Computed values

Within r2SCAN, HfTaB$_{2}$ (hafnium tantalum boride) [Amm2] is found to have a small-sphere absorption in water over the 400–700 nm range of 14 μm²/μm³ and a small-sphere absorption in water over the 700–1350 nm range of 5.1 μm²/μm³.
Within HSE06, orthorhombic lithium copper vanadate is found to have a calculated minimum vertical gap between the valence and conduction bands of 3.46 eV. As measured, it has an optical gap of 2.15 eV (single crystal, along b, ellipsometry on cooling).
Within r2SCAN+rVV10, C12H19BiCl2N2 [P-1] is found to have a mean atomic volume of 10 Å^3/atom.
Within r2SCAN, the Mn-Fe compound Mn$_{2}$Fe$_{5}$ [P$\bar{1}$] is found to have a density of states at the Fermi level of 0.72 per eV per atom.
PON$_{3}$H$_{6}$ [P2$_{1}$/c] was studied in r2SCAN+rVV10, where its m$_{e}$* at 11° from c equals 0.49 m0, its effective electron mass in the b direction equals 0.51 m0 and its electron effective mass at 11° from the normal to the bc plane equals 0.55 m0.
CaRu2Zn2C [P4/mmm] was studied in r2SCAN, where its K$_{0}$ equals 143 GPa.
K$_{2}$LiLaBr$_{6}$ (potassium lithium lanthanum bromide) [P2$_{1}$/c] was studied in HSE06, where its calculated energy gap equals 5.7 eV.
Within r2SCAN+rVV10, Pb2HgO2Br2 [C2/m] is found to have a Pb-site V$_{zz}$ of 25.1 ×10²¹ V/m², an EFG asymmetry parameter η at the Pb site of 0.98, an O-site V$_{zz}$ of 7.65 ×10²¹ V/m², an EFG asymmetry parameter η at the O site of 0.08, an abs(C$_{Q}$) for O of 4.73 MHz and a position of the highest-frequency peak in the oxygen NQR spectrum of 1.42 MHz.
ordered In$_{1.5}$Al$_{0.5}$O$_{3}$ [R$\bar{3}$] was studied in r2SCAN, where its hole effective mass m$_{h}$* in the (001) plane equals 4.2 m0 and its c-axis hole mass m$_{h}$,c equals 3.2 m0.
Within r2SCAN, the Y-Mg-Pd compound YMg$_{5}$Pd$_{2}$ [Immm] is found to have an Y-4d N(E$_{F}$) per eV per Y atom of 1.08 and a Pd-4d N(E$_{F}$) per eV per Pd atom of 0.12.
Within r2SCAN+U+rVV10, VCl$_{4}$ (vanadium tetrachloride) [P$\bar{1}$] is found to have a formation energy of -1.2 eV per atom.
Within r2SCAN, the Ho-Co-Ga compound HoCo3Ga2 [P6/mmm, #191] is found to have an average Bader charge of Ho of 1.56 e, an average Bader charge of Co of -0.43 e and an average Bader charge of Ga of -0.14 e.
Within r2SCAN, MnFeAl [I4mm] is found to have a formation energy of -0.1 eV per atom.
Within r2SCAN, Ba$_{2}$PuTaO$_{6}$ (barium plutonium tantalum oxide) [C2/m] is found to have a ΔE$_{hull}$ of 0.0 meV atom⁻¹, a cohesive energy of 6.56 eV per atom, a ρ of 8.40 g/cm3 and a DFT+SOC formation energy of -3.315 eV per atom.
Within r2SCAN, Pt$_{5}$HgP (platinum mercury phosphide) [P4/mmm] (remark: metallic, and in good metals electrons carry most of the heat) is found to have a κ$_{e}$ at 300 K (Wiedemann–Franz, PBEsol+SOC) of 34 W/(m·K), a B/G of 3.82, a speed of longitudinal sound waves of 4.04 km/s, a transverse acoustic velocity of 1.78 km/s, an average sound velocity of 2.01 km/s, a characteristic Debye temperature Θ of 238 K and a minimum lattice thermal conductivity of 0.67 W/(m·K).
Within r2SCAN, ordered Rb$_{0.5}$K$_{1.5}$CrO$_{4}$ [P$\bar{3}$m1] is found to have a ΔE$_{hull}$ of 56 meV atom⁻¹, a cohesive energy of 4.45 eV per atom and a ρ of 2.77 g/cm3.
Mg$_{2}$TaPd$_{3}$Sb$_{3}$ (magnesium tantalum palladium antimonide) [Cc] was studied in r2SCAN, where its Ta 5d PDOS per atom integrated over occupied states equals 3.9, its occupied Ta 5d band centre relative to the VBM equals -2.93 eV, its Pd 4d PDOS per atom integrated over occupied states equals 9.3, its occupied Pd 4d band centre relative to the VBM equals -4.35 eV, its Sb 5s PDOS per atom integrated over occupied states equals 1.6 and its occupied Sb 5s band centre relative to the VBM equals -10.20 eV.
Within r2SCAN, Y$_{4}$C$_{3}$ (yttrium carbide) [I$\bar{4}$3d] is found to have an Y-site V$_{zz}$ of 4.21 ×10²¹ V/m², an EFG asymmetry parameter η at the Y site of 0.00, a C-site V$_{zz}$ of 2.36 ×10²¹ V/m² and an EFG asymmetry parameter η at the C site of 0.00.
C$_{16}$H$_{12}$F$_{4}$N$_{2}$ [P2$_{1}$/c] was studied in HSE06, where its calculated energy gap equals 4.2 eV.
Tl2Ag2MnO6 [C2/m] was studied in r2SCAN, where its average Bader charge of Tl equals 1.57 e, its average Bader charge of Ag equals 0.60 e, its average Bader charge of Mn equals 1.98 e and its average Bader charge of O equals -1.06 e.
FeSe$_{2}$O$_{5}$ [C2/c] was studied in r2SCAN+U, where its ΔE$_{hull}$ equals 40 meV atom⁻¹ and its ρ equals 4.41 g/cm3.
Within r2SCAN, the Mg-Pd compound Mg$_{5}$Pd$_{3}$ [I4/mcm] is found to have an unscreened Drude plasma energy of 5.76 eV, a lowest principal unscreened plasma frequency of 5.60 eV, a ħω of the lowest plasmon of 9.46 eV, a −Re(ε)/Im(ε) at a wavelength of 633 nm of 1.8, a solar absorptance α$_{s}$ (opaque) of 22 % and a VLT (10 nm film) of 43 %.
LaAcTh2As4 [P2/m] was studied in r2SCAN+rVV10, where its density of states at the Fermi level with spin-orbit coupling equals 0.40 per eV per atom.
Within r2SCAN, In$_{3}$AgPtIrY$_{3}$ [P$\bar{6}$] is found to have a d$_{NN}$(Ag–In) of 2.81 Å, a d$_{NN}$(Ir–In) of 2.87 Å, a d$_{NN}$(Pt–In) of 2.87 Å and a d$_{NN}$(Y–Ir) of 2.97 Å.
MnRh2O6 [P42/mnm] was studied in r2SCAN+U, where its C11 equals 284 GPa, its C12 equals 247 GPa, its C13 equals 174 GPa, its C33 equals 497 GPa, its C44 equals 124 GPa and its C66 equals 231 GPa.
SrCu2Au10 [Fmmm] was studied in r2SCAN, where its mean Sr Bader volume equals 17.5 Å³, its mean Cu Bader volume equals 11.6 Å³ and its mean Au Bader volume equals 19.7 Å³.
Within r2SCAN+rVV10, C$_{7}$H$_{4}$AgNO$_{5}$ [P2$_{1}$/c] is found to have a mean Ag Bader volume of 18.3 Å³, a mean C Bader volume of 8.7 Å³, a mean O Bader volume of 15.2 Å³, a mean N Bader volume of 7.0 Å³ and a mean H Bader volume of 4.6 Å³.
Within r2SCAN, the Zr-Ir-Cu compound Zr$_{4}$IrCu [Cmmm] is found to have a real part of the dielectric constant at a wavelength of 633 nm of -2.6 and an imaginary part of the relative permittivity at 633 nm of 27.
SiNCl [Pca2$_{1}$] was studied in r2SCAN with spin–orbit coupling, where its valence-band spin splitting equals 9 meV, its valence-band spin-splitting strength α$_{v}$ equals 0.10 eV Å and its CB spin splitting equals 0.00 meV.
Within r2SCAN, Ca2Ir2Ge2C [C2/m] is found to have a C46 of 3.5 GPa.
C24H20I2N4O10 [P-1] was studied in r2SCAN+rVV10, where its ΔE$_{hull}$ equals 327 meV atom⁻¹, its cohesive energy equals 4.96 eV per atom, its ρ equals 2.08 g/cm3 and its DFT+SOC formation energy equals -0.251 eV per atom.
the Ag-Ga-Al compound Ag$_{3}$GaAl$_{2}$ [P2$_{1}$/m] was studied in r2SCAN, where its formation energy equals 0.0 eV per atom.